Calculated properties

| Compound | Space group | System | Theory | Remark | ω_max(Γ) [cm-1] | lab value |
|---|---|---|---|---|---|---|
| delafossite CoPdO2 | R-3m | +1.6% isotropic strain within the (10-10) plane | r2SCAN | without LO-TO splitting | 682 | unstrained CoPdO2 (delafossite, R-3m): highest zone-centre phonon = 730 cm⁻¹ (single crystal) |